formula  space group  functional  result  measured
CoH3Ti  #63  r2SCAN  V/N 6.8 Å^3/atom  -
Cs2Be2O3  P21/c  HSE06  calculated minimum direct energy gap 4.88 eV  -
LaPt2  #141  r2SCAN  V/N 23.2 Å^3/atom  LaPt2 (Fd-3m): volume = 19.63 Å³/atom (diffraction)
Ni3TeO6-type Mn2O6SbSc  -  r²SCAN+U  V/N 11.6 Å^3/atom  -
AgCdAs  Pnma  r2SCAN  heat of formation -0.03 eV atom⁻¹  -
ClO3ScSr2  #129  r²SCAN+rVV10  V/N 16.6 Å^3/atom  -
BLaPt2  #180  r2SCAN  calculated density 12.63 g/cc; energy above the convex hull of competing phases -14 meV atom⁻¹; cohesive energy 6.38 eV atom⁻¹; total density of states (TDOS) at EF 0.26 per eV per atom  -
NaO6OsPbTi  #216  r²SCAN+rVV10  V/N 11.7 Å^3/atom  -